C12H26N2O10 (P-1): theory against experiment

Volume: calculated: r2SCAN+rVV10 7.85 Å³/atom | expt.: 8.23 Å³/atom (120 K, diffraction)